{"compound": "ordered Ga₀.₅Al₀.₅Sb₀.₅As₀.₅", "space_group": "Pm", "method": "PET-OMAD-S (machine-learned potential)", "cell volume per atom [Å3/atom]": 26}
{"compound": "WMo", "space_group": "Cmmm", "method": "PET-MAD-S 1.6 (machine-learned potential)", "cell volume per atom [Å3/atom]": 16}
{"compound": "H₃NSe₆Sr₂", "space_group": "P6̄2m", "method": "DFT (PBE)", "cell volume per atom [Å3/atom]": 22}
{"compound": "YAuTi₂O₆ (yttrium gold titanium oxide)", "space_group": "Pmn2₁", "method": "MACE-MPA-0 (machine-learned potential)", "cell volume per atom [Å3/atom]": 12}
{"compound": "B₂C₂Y", "space_group": "P4/mbm", "method": "DFT (PBEsol)", "cell volume per atom [Å3/atom]": 10}
{"compound": "ordered W₀.₅Mo₀.₅S₀.₅Te₁.₅", "space_group": "Pmn2₁", "method": "PBE+D3(BJ)", "cell volume per atom [Å3/atom]": 23}
{"compound": "Heusler Cu₂InLu", "space_group": "Fm3̄m", "method": "DFT (PBE)", "cell volume per atom [Å3/atom]": 18, "measured": "volume = 17.24 Å³/atom (diffraction)"}
{"compound": "Ag₂MgSiTe₄", "space_group": "C2", "method": "MACE-MPA-0 (machine-learned potential)", "cell volume per atom [Å3/atom]": 32}
{"compound": "Mo₃S₅Se", "space_group": "Cm", "method": "MACE-MPA-0+D3(BJ) (machine-learned potential)", "cell volume per atom [Å3/atom]": 18}
{"compound": "BrCrS", "space_group": "Pmmn", "method": "DFT (LDA)", "cell volume per atom [Å3/atom]": 21}
{"compound": "Ba₂SnRuO₆ (barium tin ruthenium oxide)", "space_group": "P4/mmm", "method": "DFT (PBE)", "remark": "doubtful", "cell volume per atom [Å3/atom]": 14}
{"compound": "PbI₂ (lead iodide)", "space_group": "P4₂/mnm", "method": "MACE-MPA-0 (machine-learned potential)", "cell volume per atom [Å3/atom]": 48, "measured": "PbI2 (R-3m): volume = 41.84 Å³/atom (diffraction)"}
{"compound": "intermetallic AgAl₃", "space_group": "C2/m", "method": "DFT (PBEsol)", "cell volume per atom [Å3/atom]": 16}
{"compound": "Ti3Sn", "space_group": "Cmcm", "method": "DFT (PBEsol)", "cell volume per atom [Å3/atom]": 17}
{"compound": "Cd2HgS3", "space_group": "Cmc21", "method": "DFT (PBE)", "cell volume per atom [Å3/atom]": 26}
{"compound": "1T-S₂V", "method": "rev-vdW-DF2", "cell volume per atom [Å3/atom]": 17}
{"compound": "rock-salt InN", "space_group": "Fm3̄m", "method": "PET-OMat-S (machine-learned potential)", "cell volume per atom [Å3/atom]": 13, "measured": "InN (P63mc): volume = 15.39 Å³/atom (diffraction)"}
{"compound": "Bi₂GePbTe₅", "space_group": "P1", "method": "DFT (PBEsol)", "cell volume per atom [Å3/atom]": 33}
{"compound": "corundum-type In2O3", "space_group": "R-3c", "method": "PBE+D3(BJ)", "cell volume per atom [Å3/atom]": 13, "measured": "volume = 12.61 Å³/atom (diffraction)"}
{"compound": "intermetallic MnFeGaBi", "space_group": "Pmn2₁", "method": "DFT (PBEsol)", "cell volume per atom [Å3/atom]": 16}
{"compound": "Ba4ZrTi3O12", "space_group": "Im-3m", "method": "rigid-ion Morse (force field)", "cell volume per atom [Å3/atom]": 13}
{"compound": "intermetallic Mg₂Zn", "space_group": "C2/c", "method": "DFT (PBE)", "cell volume per atom [Å3/atom]": 20}
{"compound": "ordered Sb₂S₀.₅Se₀.₅Te₂", "space_group": "C2/m", "method": "PBE+D3(BJ)", "cell volume per atom [Å3/atom]": 29}
{"compound": "NiRu₃Si₈ (nickel ruthenium silicide)", "space_group": "Pm3̄m", "method": "DFT (PBE)", "cell volume per atom [Å3/atom]": 15}
{"compound": "RbBS3", "space_group": "P21/c", "method": "PET-MAD-S 1.6+D3(BJ) (machine-learned potential)", "cell volume per atom [Å3/atom]": 23, "measured": "volume = 23.33 Å³/atom (diffraction)"}
{"compound": "β-Co", "method": "SevenNet-0 (machine-learned potential)", "cell volume per atom [Å3/atom]": 11, "measured": "volume = 11.13 Å³/atom (291 K, diffraction)"}
{"compound": "L12 PtAu3", "space_group": "Pm-3m", "method": "PET-MAD-S 1.6 (machine-learned potential)", "cell volume per atom [Å3/atom]": 17}
{"compound": "MgCd₅O₆ (magnesium cadmium oxide)", "space_group": "P31m", "method": "SevenNet-0 (machine-learned potential)", "cell volume per atom [Å3/atom]": 16}
{"compound": "AlAs₃In₅P₂Sb", "space_group": "Cm", "method": "PET-MAD-S 1.6 (machine-learned potential)", "cell volume per atom [Å3/atom]": 27}
{"compound": "Ni", "space_group": "Fm3̄m", "method": "AM05", "cell volume per atom [Å3/atom]": 10, "measured": "volume = 10.94 Å³/atom (293 K, diffraction)"}
{"compound": "FeNiB₂ (iron nickel boride)", "space_group": "Pmc2₁", "method": "PET-OMat-S (machine-learned potential)", "cell volume per atom [Å3/atom]": 8}
{"compound": "TiNiSi", "space_group": "F-43m", "method": "MACE-MPA-0+D3(BJ) (machine-learned potential)", "cell volume per atom [Å3/atom]": 14, "measured": "TiNiSi (Pnma): volume = 13.19 Å³/atom (diffraction)"}